First-principles data

In3BN2As2 (Cm) was studied in PET-MAD-S 1.6 (machine-learned potential), where its frequency of the lowest Γ-point optical mode (negative values denote imaginary frequencies) equals 68.41 cm⁻¹. GaBP2 (P3m1) was studied in PBEsol, where its stiffness matrix element C33 equals 310.8 GPa, its stiffness matrix element C44 equals 66.23 GPa, its ν_VRH equals 0.207, its empirical-model Hv equals 12.32 GPa, its longitudinal sound velocity v_l (polycrystalline) equals 7.618 km/s and its shear sound speed (polycrystalline) equals 4.633 km/s. Within HSE06, LiTaTe2 (P63/mmc, No. 194) is found to have a crystal density of 8.242 g/cm³, a mean nearest-neighbour distance of 2.816 Å, a unit-cell edge length a of 3.735 Å, a unit-cell parameter c of 14.78 Å and an average nearest-neighbor distance at the 6-coordinate Ta site of 2.791 Å. Within mBEEF, AlB2-type CaSi2 (pressure: 2.5 GPa) is found to have a mean atomic volume of 19.7 Å³/atom. As measured, CaSi2 (P-3m1) at ambient pressure has a volume of 22.25 Å³/atom (diffraction). Al3BP3N (Pmm2, No. 25) was studied in HSE03+SOC, where its mean atomic volume equals 15.5 Å³/atom. Within LDA, NiAs-type ScTe (P63/mmc, No. 194) (uniaxial strain ε = +2% along [1-100]) (remark: without LO-TO splitting) is found to have a top zone-centre optical mode of 235 cm⁻¹. BaPtSn2 (R-3m, No. 166) was studied in PBEsol, where its Debye temperature Θ_D from the average sound velocity equals 201.1 K. Within r2SCAN, MnCoSi2 (P4/mmm, No. 123) is found to have a density of states within about 0.4 eV of the Fermi energy of 0.266 states/eV per atom. Within PBEsol, LiNbO3-type MgTiO3 (R3c) is found to have a bulk modulus B_0 of 173 GPa. Measurements on MgTiO3 (R-3) find a bulk modulus of 161 GPa (single crystal, high-pressure single-crystal X-ray diffraction). Within PBEsol+DMFT, Mn2Mo (Fmmm, No. 69) is found to have a maximum long-time d-shell magnetic moment in the paramagnetic phase of 2.359 μ_B and a highest instantaneous on-site magnetic moment of the d electrons of 2.957 μ_B. Within r2SCAN+D3(BJ), BiSAt (P21/m) (+1.5% uniaxial strain along [100]) is found to have a mean atomic volume of 36.7 Å³/atom. Within PBEsol, TiTaMnIr (F-43m, No. 216) is found to have a Debye temperature Θ_D from the average sound velocity of 271.9 K.